Simulation summary

* MgCd2Se3 [P3m1], As_Se (site 2 of 6), 1-in-18 replacement: DFT (PBE) (remark: doubtful: the moment doesn't fit the electron count, so bands are partly filled on this k-mesh) net spin moment of the cell 0.556 μB, largest spin moment on one atom 0.121 μB
* RuNiSi4 [P4/mmm], (101) face, 15.9 Å thick: PET-OMAD-S (machine-learned potential) (remark: doubtful: the cells may differ in a second way, such as a distortion that only some of them made, so their differences needn't come from the stated change) surface energy 1.30 J/m2
* PdNb2Se6, 2D sheet: PET-OMat-S (machine-learned potential) formation energy -0.71 eV/atom
* anti-NiAs-type NbN, neutral Vac_N, Nb-rich case, periodic cell with 36 atoms: DFT (PBEsol) formation energy 0.42 eV
* W2MoS3Se3 [Cm], 2D sheet, 2 monolayers: SCAN theoretical smallest direct gap 1.477 eV
* B20 CoSi [P2_13], neutral B_i, Si-rich case, periodic cell with 32 atoms: PET-MAD-S 1.6 (machine-learned potential) formation energy 3.07 eV
* Ti3Ta3Al2C4 [P3m1], Zr_Ti (site 3 of 3), 1-in-12 replacement: r2SCAN meta-GGA density of states within about 0.4 eV of the Fermi level 0.328 states/eV per atom
* rock-salt CdO: PBE+D3 volume 13.6 Å³/atom; vs experiment: volume 12.95 Å³/atom (diffraction)
* Ga3PSb2 [P3m1], neutral P vacancy, 24-atom cell, from the pure elements: DFT (PBEsol) formation energy 2.17 eV
* Cd2SeTe [P3m1]: bond-order (force field) volume 30.7 Å³/atom
* Bi2ScSbSe2Te4 [Pm]: PBE+D3(BJ) mean spacing of the layers 9.864 Å
* cubic RbBH4 [F-43m]: HSE06 hybrid DFT theoretical band gap 7.39 eV
* BiSbSTe2, As_Te (next to 3 Sb) in a sheet, x_As = 7.14%: DFT (PBE) (remark: doubtful: the moment doesn't fit the electron count, so bands are partly filled on this k-mesh) net spin moment of the cell 0.623 μB, largest spin moment on one atom 0.092 μB
* WZ InP, (10-10) face, 10.8 Å thick: DFT (PBEsol) surface energy 0.61 J/m2; vs experiment: InP (F-43m): surface energy 0.86 J/m² (single crystal, (110) face, indentation bend fracture)
* W2Mo2S5Se3 [P3m1]: r2SCAN+D3(BJ) theoretical widest gap near the Fermi level 0.592 eV, theoretical gap between filled and empty levels 0.592 eV
* La2C2IBr [Cm]: PBE+D4 (remark: doubtful: it includes the strain energy of another functional's geometry) formation energy -1.20 eV/atom
* CuInO2 [P3m1], (11-20) face, 5.1 Å thick: DFT (PBEsol) mean distance to the nearest neighbour 1.985 Å, distance between the film's outermost nuclei 3.621 Å, shortest distance between two atoms 1.879 Å
* wurtzite ZnSe [P63mc]: DFT (PBEsol) lattice constant a 3.974 Å, lattice constant c 6.526 Å; vs experiment: a = 3.996, c = 6.53 Å (hexagonal)
* beta-Co, (111) face, 4.0 Å thick: DFT (PBE) (remark: doubtful) surface energy 2.41 J/m2; vs experiment: Co (Fm-3m): mean surface energy 2.282 J/m² (high temperature, near melting point)
* Mg2SnO4 [Pbam], (010) face, 9.8 Å thick: DFT (PBEsol) surface energy 1.07 J/m2
* Sr4MgZnN4 [Cmmm], (100) face, 10.8 Å thick: DFT (PBEsol) electron affinity 2.93 eV
* MnSn2 [I4/mcm], (101) face, 10.3 Å thick: DFT (PBEsol) theoretical band gap 0.00 eV
* CdSnPAs [R3m]: PET-OMat-S (machine-learned potential) shear modulus (Hill average) 13.77 GPa, Young's modulus (Hill average) 37.59 GPa, elastic constant C11 67.09 GPa, elastic constant C12 45.63 GPa, elastic constant C13 28.45 GPa, elastic constant C33 77.98 GPa
* BiSb3Se2Te4 [Cm], 2D sheet, 1L: PBE+D3(BJ) mean distance to the nearest neighbour 2.981 Å, height between the outermost atoms 7.152 Å, lattice constant a 4.189 Å, lattice constant b 7.266 Å
* Mo2S3Se [P3m1], neutral S_Se, 24-atom host supercell, chemical potentials taken from the elemental phases: PET-OMat-S+D3(BJ) (machine-learned potential) formation energy -0.55 eV
* CuVSSe [Pmm2]: PET-OMat-S (machine-learned potential) shear modulus (Hill average) 15.23 GPa, Young's modulus (Hill average) 42.66 GPa, Poisson's ratio (Hill average) 0.400
* Na4MgTe2BrCl [I4mm]: PBE+D3(BJ) bulk modulus 29 GPa
* SnS [Pnma], (110) face, 3.8 Å thick: PET-OMAD-S (machine-learned potential) surface energy 0.31 J/m2
* SrHfZn2 [P4/mmm]: MACE-MPA-0 (machine-learned potential) (remark: without LO-TO splitting) highest zone-center phonon frequency 141 cm-1
* elpasolite (K2NaAlF6), (110) face, 5.7 Å thick: r2SCAN meta-GGA theoretical smallest direct gap 6.335 eV
* MgSnAs2 [R3m], (11-20) face, 6.4 Å thick: revPBE (remark: doubtful: the gap is so narrow that the bands may be crossed or inverted) theoretical smallest direct gap 0.098 eV
* GeSiO4 [P2_1/c], (010) face, 8.7 Å thick: DFT (PBE) ionization energy 8.37 eV